First-principles data

[HSE06] BN (space group F-43m), at 4.5 GPa: calculated smallest direct gap = 10.60 eV [expt.: BN (hexagonal (h-BN), P63/mmc): smallest direct gap 6.45 eV (film, doped, 300 K, photocurrent excitation spectroscopy)]
[PBEsol] cinnabar HgTe: calculated band gap = 0.3 eV [expt.: HgTe (F-43m): band gap 0 eV (a semimetal, at an unstated temperature)]
[r²SCAN] delta′-NNb, at a pressure of 20 GPa: density of states within about 0.2 eV of the Fermi level = 0.171 states/eV per atom, mean Fermi velocity = 4.792 10⁵ m/s
[PBE] Heusler Ag₂LiSn (space group Fm3̄m, cubic): lattice constant a = 6.684 Å, density = 7.593 g/cm³, mean distance to the nearest neighbour = 2.894 Å [expt.: a = 6.592 Å (293 K, diffraction)]
[PBE] K2TaNbO6 (space group Amm2), -1.5% biaxial strain in the (001) plane: calculated band gap = 1.9 eV [expt.: unstrained KTa0.5Nb0.5O3 (alloy): band gap 3.6 eV]
[PBEsol0] Ba3ZrTi2O9 (space group P4/mmm), -3.6% biaxial strain in the (001) plane: calculated band gap = 4.0 eV
[PBEsol] hcp Hf: lowest optical phonon at the zone centre (negative if imaginary) = 79.75 cm⁻¹
[LDA] BaSrRu2O6 (space group P4/mmm), -4.5% biaxial strain in the (001) plane: density of states within about 0.2 eV of the Fermi level = 0.707 states/eV per atom
[PBE] AlO₄Ta (space group P4̄m2, tetragonal), at a pressure of 4.5 GPa (remark: doubtful): mean electron mass = 0.82 electron masses
[r2SCAN+SOC] YTe2I2, sheet (remark: doubtful: it includes the strain energy of another functional's geometry): energy of formation = -1.2 eV per atom
[r²SCAN] Ti2NbVO8 (space group Cm), +2% biaxial strain in the (001) plane: net moment = 0.2 μB per atom
[LDA] Mn2OS (space group R-3m), no spin: density of states within about 0.4 eV of the Fermi level = 1.113 states/eV per atom, energy relative to the ferromagnetic start = 616.9 meV per Mn atom
[PBE] Br₂LuN₂Nb, sheet (remark: doubtful: it includes the strain energy of another functional's geometry): energy of formation = -1.4 eV per atom
[HSE06@PBE] Sr2HfZrO6 (space group P4/mcc): calculated band gap = 5.7 eV
[mBJ] CsCuF₂ (space group R3̄m, rhombohedral) (remark: doubtful): mean electron mass = 0.55 electron masses
[WC] wurtzite AlAs (space group P63mc): elastic constant C33 = 147.4 GPa, elastic constant C44 = 30.85 GPa, Poisson's ratio (Hill average) = 0.277, Vickers hardness (empirical estimate) = 5.733 GPa, longitudinal speed of sound in a polycrystal = 5.780 km/s, transverse speed of sound in a polycrystal = 3.208 km/s [expt.: AlAs (F-43m): longitudinal speed of sound 5.7 km/s (approximate, derived from GaAs/AlAs superlattice line frequencies with elastic model, along growth axis, Raman folded acoustic phonons); AlAs (zincblende, F-43m): Poisson's ratio 0.3, Vickers hardness 5 GPa]
[PET-OMat-S (machine-learned potential)] Ag₈AlCu₇ (space group P3m1, trigonal), -0.75% strain applied along the [112̄0] axis: energy relative to the unstrained cell = 0.237 meV/atom, uniaxial stress, positive in tension = -0.686 GPa
[SCAN] N₃Nb₂Ta (space group C2/m, monoclinic): density of states within about 0.4 eV of the Fermi level = 0.362 states/eV per atom
[PBE] Si7Ge4Sn3 (space group Cm) (remark: doubtful: the gap is so narrow that the bands may be inverted): mean electron mass = 0.15 electron masses
[PET-OMAD-S (machine-learned potential)] C₂NbTa (space group P6̄m2, hexagonal): elastic constant C44 = 127.0 GPa
[PBE+D3(BJ)] Nb2SSe3 (space group P-3m1), on the lattice of Mo2SSe3 (remark: doubtful): density of states within about 0.4 eV of the Fermi level = 0.740 states/eV per atom
[PBE] GaGeHSr (space group P3m1, trigonal), -1% isotropic strain within the (101̄0) plane: volume = 19 Å³ per atom
[MS2] BrCl₂Na₃ (space group P6̄m2, hexagonal): energy of formation = -1.8 eV per atom
[PBEsol] B₂C₂Mg (space group Pnnm, orthorhombic): calculated smallest direct gap = 1.699 eV
[PBEsol] Si₇Sn₃ (space group R3m, rhombohedral), +2% strain applied along the [112̄0] axis: lattice constant a = 4.074 Å, lattice constant c = 49.88 Å, density = 3.789 g/cm³, mean distance to the nearest neighbour = 2.415 Å, shortest distance from Sn to its first shell of neighbours = 2.540 Å, longest distance from Sn to its first shell of neighbours = 2.810 Å
[PBEsol] CrOsHgZn (space group P4mm), at 8 GPa: density of states within about 0.2 eV of the Fermi level = 0.903 states/eV per atom, mean Fermi velocity = 2.650 10⁵ m/s, spin polarisation near the Fermi level = 50.21 %, largest spin moment on one atom = 2.908 μB
[PBE] tetragonal PtS: lowest optical phonon at the zone centre (negative if imaginary) = 104.2 cm⁻¹
[LDA] O₂PbSeZr (space group P4/mmm, tetragonal): energy of formation = -2.0 eV per atom
[Tersoff (force field)] GeSi (space group Pmma, orthorhombic), -1% isotropic strain within the (001) plane: lowest optical phonon at the zone centre (negative if imaginary) = 182.2 cm⁻¹
[LAK] SiNb2N3 (space group P-3m1): density of states within about 0.4 eV of the Fermi level = 0.310 states/eV per atom
[PBEsol] O₃PbZr (space group P4mm, tetragonal), +3.6% biaxial (100) strain at constant perpendicular cell length: mean distance to the nearest neighbour = 2.130 Å, shortest distance from Zr to its first shell of neighbours = 1.940 Å, longest distance from Zr to its first shell of neighbours = 2.464 Å
[rev-vdW-DF2] ClCsGeI₂ (space group P4/mmm, tetragonal): energy of formation = -1.3 eV per atom